Computed values

In the lab, Fe2O3 (R-3c) shows a C33 of 299.2 GPa (single crystal, 298 K, ultrasonic), a C44 of 85.69 GPa (hematite, single crystal, 298 K) and a C66 of 93.5 GPa (hematite, single crystal). Within PBE0, hematite (Fe₂O₃) is found to have a second-order elastic constant C33 of 329 GPa, a second-order elastic constant C44 of 88.3 GPa and a second-order elastic constant C66 of 97.4 GPa.

Experimentally, GaTe (C2/m) has a band gap of 1.66 eV (monoclinic layered, photoluminescence). Within QSGW, alpha-GaTe (r2SCAN+rVV10 optimized structure) is found to have a calculated E_gap of 2.21 eV.

When ZnCu2GeSe4 (I-4) is measured, a = 5.603, c = 11.045 Å (kesterite). tetragonal ZnCu₂GeSe₄ (I4̄, No. 82) was studied in MS2, where its unit-cell parameter a equals 5.574 Å and its c-axis length equals 11.069 Å.

Measurements on VO (Fm-3m) find a volume of 8.57 Å³/atom (diffraction). rock-salt VO (Fm3̄m, No. 225) was studied in DFT (r2SCAN), where its cell volume per atom equals 9.8 Å³ per atom.

When Cs3Cu2I5 (Pnma) is measured, the volume is 42.61 Å³/atom (diffraction). Within r2SCAN0, Cs3Cu2I5 (Pnma) is found to have a cell volume per atom of 43.6 Å³ per atom.

Measurements on Ta2Ba3Se9 (P21/c) find a = 7.358, b = 12.374, c = 17.593 Å (monoclinic Ba3TM2Se9 type, 273 K, single-crystal XRD, on the paper's own axes). Within rVV10, monoclinic Ta₂Ba₃Se₉ (P2₁/c, No. 14) is found to have a unit-cell parameter a of 7.445 Å, a lattice parameter b of 12.522 Å, a c-axis length of 17.805 Å and an interaxial angle β of 97.37 °.

Experimentally, Th3N4 (R-3m) has a = 3.871, c = 27.385 Å (hR7). rhombohedral Th₃N₄ (R3̄m, No. 166) was studied in SCAN, where its unit-cell parameter a equals 3.867 Å and its c-axis length equals 27.365 Å.

Experimentally, Cr2O3 (R-3c) has a bulk modulus of 224 GPa (corundum). rhombohedral Cr₂O₃ (R3̄c, No. 167) was studied in LDA, Reuss's bound, as under hydrostatic pressure, where its compression modulus equals 217 GPa.

tetragonal Ag₂KSbS₄ (I4̄2m, No. 121) was studied in HSEsol, where its ΔEf equals -0.46 eV/atom.

Measurements on SnHf2C (P63/mmc) find a bulk modulus of 169 GPa (MAX phase). Within PET-OMat, Reuss's bound at 300 K, on a structure that the potential relaxed and DFT didn't, SnHf₂C MAX phase is found to have a compression modulus of 136 GPa.

antifluorite Mg₂Ge was studied in DFT (LDA), where its cell volume per atom equals 20.7 Å³ per atom.

Measurements on Mo (Im-3m) find a longitudinal speed of sound of 6.25 km/s (polycrystal, 295 K), a transverse speed of sound of 3350 m/s (298 K) and a Debye temperature of 380 K (bcc, mean value). bcc Mo was studied in DFT (r2SCAN), where its P-wave velocity equals 6.58 km/s, its transverse sound velocity vt equals 3.51 km/s and its θD equals 465 K.